* N2 Sn3 Sr9 (space group P-3m1): HSE06 free path beyond which half of the heat is carried at 300 K by the Boltzmann equation in HSE06 8.7 nm, share of the heat-carrying phonons' scattering that is by four-phonon collisions at 300 K by the Boltzmann equation in HSE06 14.7 %
* Sc4CSb2 (space group I4/mmm): r2SCAN ratio of the second-greatest to the greatest of the three principal plasma energies 1, share of sunlight that a flat surface absorbs 57 %, transmittance of daylight through a film 10 nm thick 43 %, plasmonic quality −ε1/ε2 at 633 nm 0.00, reflectance at 633 nm 33 %, contrast of the reflectance between polarisations at 633 nm 5 points
* Mn1 O6 Si2 (space group P4_2/mnm): r2SCAN+U density 4.62 g/cm³, energy above competing phases 105 meV/atom
* N6 Ta5 (space group P6_3/mcm): PBEsol volume 10.9 Å³/atom [experiment: volume = 10.92 Å³/atom (diffraction)]
* MnGe (space group P213): r2SCAN, from the Fermi surface mean plasma frequency 2.05 eV
* cubic strontium dichloride(111) surface: r2SCAN+rVV10 ionization potential 7.58 eV
* NaCl-type thulium mononitride: HSE06 (remark: 4f levels left out) calculated least direct gap 1.56 eV
* Mg3 N4 Tc1(010) surface (space group Pmn2_1): r2SCAN work function 2.43 eV
* Al1 O4 Rb1 Si1 (space group Pna2_1): r2SCAN+rVV10 magnetic moment 0.00 μB/atom
* Ge1 Hf1 Te3 (space group Pnma): r2SCAN bulk modulus 15 GPa
* Cd2 O4 Pb1 (space group Pbam): r2SCAN bulk modulus 137 GPa
* tetragonal silicon(IV) sulfide (space group I-42d): strained cells' stresses (r2SCAN) longitudinal modulus, as AMSET was given it 59 GPa
* C2 N1 Tb4 (space group R-3m): r2SCAN highest vibration at Γ, without the longitudinal shift 548 cm⁻¹, lowest optical vibration 51 cm⁻¹, root-mean-square frequency of the vibrations 274 cm⁻¹
* monoclinic copper difluoride (space group P2_1/c): r2SCAN+U formation energy -1.88 eV/atom [experiment: formation enthalpy = -542.7 kJ/mol (298 K)]
* In2 P4 Sn1 Zn1 (space group I-4), temperature: 300: Boltzmann equation in r2SCAN mean lattice thermal conductivity in r2SCAN at 300 K 40.9 W/(m K), lattice thermal conductivity in its worst direction at 300 K by the Boltzmann equation in r2SCAN 38.75 W/(m K), ratio of the best direction's lattice thermal conductivity to the worst's at 300 K by the Boltzmann equation in r2SCAN 1.08, mean width of the phonons, as a share of their frequency, at 300 K by the Boltzmann equation in r2SCAN 0.33 %, share of the lattice thermal conductivity that is tunnelling between modes at 300 K by the Boltzmann equation in r2SCAN 0.12 %
* LiTi4N5 (space group I4/m): PBEsol magnetic moment 0.00 μB/atom